SiAsH (R3m); r2SCANh; calculated band-gap energy: 2.86 eV
TiIr7 (Fm-3m), +2% biaxial strain in the (001) plane, other dimensions held; DFT-HSE06; calculated band-gap energy: 0.00 eV
Ba2ZrTiN4 (P4mm), +1.2% biaxial strain in the (001) plane; DFT-HSE06; calculated band-gap energy: 1.95 eV
InGaAl2P4 (Cm), -1.5% biaxial strain in the (001) plane; DFT-r2SCAN; calculated band-gap energy: 1.69 eV
BeCd2Zn5Te8 (R3m); r2SCAN0+SOC; calculated band-gap energy: 2.52 eV
Mn3ZnS2Te2 (Pm); revPBE0; calculated band-gap energy: 2.90 eV
ScTi2PdN (I4/mcm); DFT (LDA); calculated band-gap energy: 0.00 eV
Nb3CN2 (Ima2); DFT-HSE06; calculated band-gap energy: 0.00 eV
TiSiO4 (titanium orthosilicate) (P6_3mc); DFT-r2SCAN; calculated band-gap energy: 4.57 eV
CdGa2Se4 (P-42m); r2SCAN50; calculated band-gap energy: 4.45 eV [observed: CdGa2Se4 (I-4): band gap = 2.43 eV]
wurtzite MgO (P63mc); r2SCAN-L; calculated band-gap energy: 3.93 eV [observed: MgO (Fm-3m): band gap = 7.7 eV (approximate)]
LaIn2O4I (P4/mmm); DFT-HSE06; calculated band-gap energy: 0.80 eV